{"compound": "honeycomb Na2IrO3", "method": "LAK", "lattice constant a [Å]": 5.540, "unit-cell parameter b [Å]": 9.373, "cell length c [Å]": 5.555, "β [deg]": 109.62, "experiment": "a = 5.427, b = 9.395, c = 5.614 Å (monoclinic honeycomb, single crystal, x-ray diffraction, on the paper's own axes)"}
{"compound": "YAB (YAl3(BO3)4)", "space_group": "R32", "method": "revPBE", "lattice constant a [Å]": 9.404, "cell length c [Å]": 7.383, "experiment": "a = 9.295, c = 7.243 Å (huntite type, single crystal, X-ray diffraction)"}
{"compound": "defect chalcopyrite HgGa2S4", "space_group": "I-4", "method": "DFT (PBEsol)", "lattice constant a [Å]": 5.512, "cell length c [Å]": 10.238, "experiment": "a = 5.507, c = 10.23 Å (defect chalcopyrite, 298 K)"}
{"compound": "monoclinic Ag3VO4", "method": "revPBE+D3", "lattice constant a [Å]": 9.812, "unit-cell parameter b [Å]": 5.053, "cell length c [Å]": 10.211, "β [deg]": 114.99, "experiment": "a = 10.176, b = 4.978, c = 10.214 Å (single crystal, 100 K, single-crystal X-ray diffraction, on the paper's own axes)"}
{"compound": "PbHfO3", "space_group": "Pbam", "method": "vdW-DF2", "lattice constant a [Å]": 5.993, "unit-cell parameter b [Å]": 11.979, "cell length c [Å]": 8.392, "experiment": "a = 5.858, b = 11.722, c = 8.225 Å (diffraction, on the paper's own axes)"}
{"compound": "Mg3Al2Si3O12", "space_group": "Ia-3d", "method": "DFT (PBEsol)", "lattice constant a [Å]": 11.475, "experiment": "a = 11.459 Å (298 K, X-ray powder diffraction at 25 °C)"}
{"compound": "cubic Laves phase YbAl2", "method": "HSEsol", "lattice constant a [Å]": 7.901, "experiment": "a = 7.877 Å (Cu2Mg type)"}
{"compound": "NbS2Cl2", "space_group": "C2/m", "method": "RPBE", "remark": "it relaxed far from the starting structure", "lattice constant a [Å]": 6.508, "unit-cell parameter b [Å]": 11.308, "cell length c [Å]": 8.659, "β [deg]": 112.25, "experiment": "a = 6.278, b = 11.091, c = 6.693 Å (crystal structure determination, on the paper's own axes)"}
{"compound": "wurtzite-stannite Cu2CdGeS4", "space_group": "Pmn2_1", "method": "r2SCAN meta-GGA", "lattice constant a [Å]": 7.698, "unit-cell parameter b [Å]": 6.536, "cell length c [Å]": 6.293, "experiment": "a = 7.705 Å (powder X-ray diffraction, on the paper's own axes)"}
{"compound": "Zr5Ge3", "space_group": "P63/mcm", "method": "r²SCANh", "lattice constant a [Å]": 8.079, "cell length c [Å]": 5.590, "experiment": "a = 7.99 Å"}
{"compound": "hexagonal Laves phase NbFe2", "method": "MS2", "lattice constant a [Å]": 4.778, "cell length c [Å]": 7.852, "experiment": "a = 4.83, c = 7.88 Å (C14 (MgZn2 type))"}
{"compound": "Ca3Fe2Si3O12 garnet", "method": "r²SCAN0", "lattice constant a [Å]": 12.001, "experiment": "a = 12.033 Å (garnet, cell edge measurement)"}
{"compound": "ZrAu2", "space_group": "I4/mmm", "method": "DFT (PBEsol)", "lattice constant a [Å]": 3.542, "cell length c [Å]": 8.730, "experiment": "a = 3.544, c = 8.732 Å (MoSi2 type)"}
{"compound": "Ir2S3", "space_group": "Pbcn", "method": "AM05", "lattice constant a [Å]": 8.413, "unit-cell parameter b [Å]": 5.985, "cell length c [Å]": 6.108}
{"compound": "cotunnite-type CaH2", "method": "DFT (PBEsol)", "lattice constant a [Å]": 5.805, "unit-cell parameter b [Å]": 3.530, "cell length c [Å]": 6.679, "experiment": "a = 5.945, b = 3.592, c = 6.805 Å (powder X-ray diffraction, on the paper's own axes)"}
{"compound": "hexagonal La2O3", "space_group": "P-3m1", "method": "revTPSS", "lattice constant a [Å]": 3.939, "cell length c [Å]": 6.064, "experiment": "a = 3.945, c = 6.151 Å (hexagonal)"}
{"compound": "Re2Al", "space_group": "I4/mmm", "method": "revPBE", "lattice constant a [Å]": 3.007, "cell length c [Å]": 9.690, "experiment": "a = 2.98, c = 9.58 Å (powder)"}
{"compound": "triclinic CuWO4", "method": "revPBE", "remark": "it relaxed far from the starting structure", "lattice constant a [Å]": 5.199, "unit-cell parameter b [Å]": 4.948, "cell length c [Å]": 6.552, "interaxial angle alpha [deg]": 83.89, "β [deg]": 72.25, "unit cell angle ∠(a, b) [deg]": 81.66, "experiment": "a = 4.709, b = 5.845, c = 4.884 Å (triclinic cuproscheelite, powder x-ray diffraction, on the paper's own axes)"}
{"compound": "NbIr", "space_group": "P4/mmm", "method": "vdW-DF3-opt2", "lattice constant a [Å]": 2.856, "cell length c [Å]": 3.874, "experiment": "a = 2.85, c = 3.861 Å (diffraction)"}
{"compound": "LaPO4", "space_group": "P21/c", "method": "DFT (PBE)", "lattice constant a [Å]": 6.543, "unit-cell parameter b [Å]": 7.161, "cell length c [Å]": 8.337, "β [deg]": 125.89, "experiment": "a = 6.839, b = 7.075, c = 6.508 Å (monazite, P21/n setting, powder XRD, on the paper's own axes)"}
{"compound": "CsLu7S11", "space_group": "Cmce", "method": "DFT (PBEsol)", "lattice constant a [Å]": 15.086, "unit-cell parameter b [Å]": 13.212, "cell length c [Å]": 18.606, "experiment": "a = 15.228, b = 13.357, c = 18.777 Å (293 K, diffraction, on the paper's own axes)"}
{"compound": "Ru2Si3", "space_group": "Pbcn", "method": "r2SCAN meta-GGA", "lattice constant a [Å]": 11.084, "unit-cell parameter b [Å]": 8.946, "cell length c [Å]": 5.536, "experiment": "a = 10.991, b = 8.905, c = 5.495 Å (diffraction, on the paper's own axes)"}
{"compound": "Cs2AgBiBr6 double perovskite", "method": "rev-vdW-DF2", "lattice constant a [Å]": 11.291, "experiment": "a = 11.29 Å (293 K, powder X-ray diffraction)"}
{"compound": "half-Heusler YNiSb", "method": "r²SCAN+D4", "lattice constant a [Å]": 6.311, "experiment": "a = 6.312 Å (diffraction)"}